Calculated properties

formula & space group & case & theory & remark & result & observed \\
\hline
C8H10 & Pbca & - & rVV10 & without LO-TO splitting & highest optical phonon frequency at Γ 3343 cm⁻¹ & - \\
Cu$_5$AgNi & No. 160 & +1% biaxial strain in the (0001) plane & EAM (force field) & - & ΔE vs. the undeformed cell 1.394 meV atom⁻¹; mean in-plane normal stress in the tension-positive convention 1.692 GPa & - \\
Bi$_4$Sc$_5$Te & No. 71 & - & DFT (PBEsol) & - & formation energy from the elements -0.8 eV atom⁻¹ & - \\
NiPd3Te6 & R3m & - & MACE-MPA-0 (machine-learned potential) & - & lowest Γ-point phonon frequency excluding acoustic modes (imaginary reported as negative) 16.69 cm⁻¹ & - \\
ordered Pb$_2$CdTe$_{2.5}$Se$_{0.5}$ & No. 12 & - & hybrid DFT (HSE06) & - & atomic volume 32 Å³ per atom & - \\
ordered AgCd$_{0.5}$Zn$_{1.5}$GaS$_4$ & No. 1 & +3% uniaxial strain along [010] & DFT (r2SCAN) & - & first-shell Cd bond distance (max.) 2.548 Å; average transverse strain -0.956 % & - \\
TaRbCs$_2$OF$_5$ & No. 107 & - & DFT (r2SCAN) & - & crystallographic density D$_x$ 5.139 g/cc; mean NN distance 2.312 Å; lattice parameter along the a axis 6.664 Å; lattice parameter c 9.361 Å; mean first-shell distance at the Ta site 1.805 Å & - \\
TeO3 & Ama2 & - & rev-vdW-DF2 & - & computed direct band gap 0.566 eV & - \\
ordered Ga$_{0.8}$Al$_{0.2}$As$_{0.4}$Sb$_{0.6}$ & No. 44 & -2% biaxial strain in the (100) plane & hybrid DFT (HSE06) & - & computed band-gap energy 0.9 eV & - \\
Ti5Co4Cu & P4/mmm & - & DFT (PBEsol) & - & DOS within ~0.2 eV of E$_F$ 1.213 states/eV per atom; spin polarization near the Fermi level 9.11 %; maximum site-projected spin moment 0.546 μ_B & - \\
InHg$_2$CuS$_4$ & No. 8 & - & PET-MAD-S 1.6 (machine-learned potential) & - & lowest Γ-point phonon frequency excluding acoustic modes (imaginary reported as negative) 23.99 cm⁻¹ & - \\
zinc telluride (ZnTe) & No. 62 & - & PET-OMAD-S+D3(BJ) (machine-learned potential) & doubtful: it relaxed to a cell whose proportions differ from the given one's by over 8% & atomic volume 26 Å³ per atom & ZnTe (F-43m): volume = 28.22 Å³/atom (diffraction) \\
Fe3CuSi4 & R3 & - & DFT (PBEsol) & - & formation energy from the elements -0.5 eV atom⁻¹ & - \\
Mo$_5$W$_4$Nb & No. 123 & - & PET-OMat-S (machine-learned potential) & - & lowest Γ-point phonon frequency excluding acoustic modes (imaginary reported as negative) 56.15 cm⁻¹ & - \\
3R-silver indium oxide & - & +1.2% shear strain between [11-20] and [0001] & DFT (r2SCAN) & - & mean NN distance 2.108 Å; shortest Ag–neighbor distance in the first coordination shell 2.082 Å; first-shell Ag bond distance (max.) 2.082 Å & - \\
SnGe$_2$SeTe$_2$ & No. 164 & +3% biaxial strain in the (11-20) plane & DFT (r2SCAN) & - & strain along the (11$\bar{2}$0) plane normal -1.670 % & - \\
Sr2SbTaO6 & Fm-3m & at 6 GPa & DFT-LDA & doubtful: it includes the strain energy of another functional's geometry & enthalpy relative to the R$\bar{3}$ phase 123.5 meV atom⁻¹ & - \\
Sr$_2$Pd$_4$As$_3$Pb & No. 115 & -0.75% biaxial strain in the (110) plane & rSCAN & - & DOS within ~0.2 eV of E$_F$ 0.536 states/eV per atom & - \\
CoV$_5$Si$_2$ & No. 115 & - & DFT (r2SCAN) & - & lattice parameter along the a axis 4.608 Å; lattice parameter c 4.634 Å; crystallographic density D$_x$ 6.241 g/cc; mean NN distance 2.375 Å; shortest Si–neighbor distance in the first coordination shell 2.576 Å; first-shell Si bond distance (max.) 2.596 Å & - \\
MgLa2Cu3Al4 & P-4m2 & -1.2% biaxial strain in the (100) plane & hybrid DFT (HSE06) & - & atomic volume 20 Å³ per atom & - \\
FeCo2Ga & P4/mmm & - & DFT (r2SCAN) & - & formation energy from the elements -0.2 eV atom⁻¹ & FeCo2Ga (Fm-3m): formation enthalpy = -0.267 eV per atom (give or take 0.027, at 298 K, by direct synthesis calorimetry) \\
KGdSe$_2$ & No. 166 & - & DFT (r2SCAN) & - & G$_{VRH}$ 25.10 GPa; aggregate Young's modulus Y (VRH) 62.44 GPa; elastic modulus C$_{11}$ 82.57 GPa; elastic modulus C$_{12}$ 23.67 GPa; elastic modulus C$_{13}$ 23.38 GPa; elastic modulus C$_{33}$ 62.48 GPa & - \\
CsRbSb2O5 & P1 & - & WC & doubtful & hole effective mass (harmonic mean over directions) 4.088 m_e & - \\
BaBF$_5$ & No. 31 & - & HSE06+BSE & - & extinction coefficient k at 193 nm 0.000 & - \\